Simulation summary

[rSCAN] ScInN2 in R3m: effective mass of electrons = 0.22 mₑ
[PBEsol] zinc-blende cadmium telluride in F4̄3m, #216: average volume per atom = 34.4 Å3/atom; vs measured: volume = 34.01 Å³/atom (diffraction)
[PET-OMAD-S (machine-learned potential)] α-tin in Fd3̄m, #227, (001) biaxial strain, ε = -1%: average volume per atom = 34.5 Å3/atom; vs measured: unstrained Sn (Fd-3m): volume = 34.19 Å³/atom (diffraction)
[PBEsol] wurtzite InN in P63mc, +4.5% biaxial strain in the (0001) plane, other dimensions held: ⟨dNN⟩ = 2.206 angstrom, shortest In–neighbor distance in the first coordination shell = 2.206 angstrom, maximum distance from In to its first-shell neighbors = 2.226 angstrom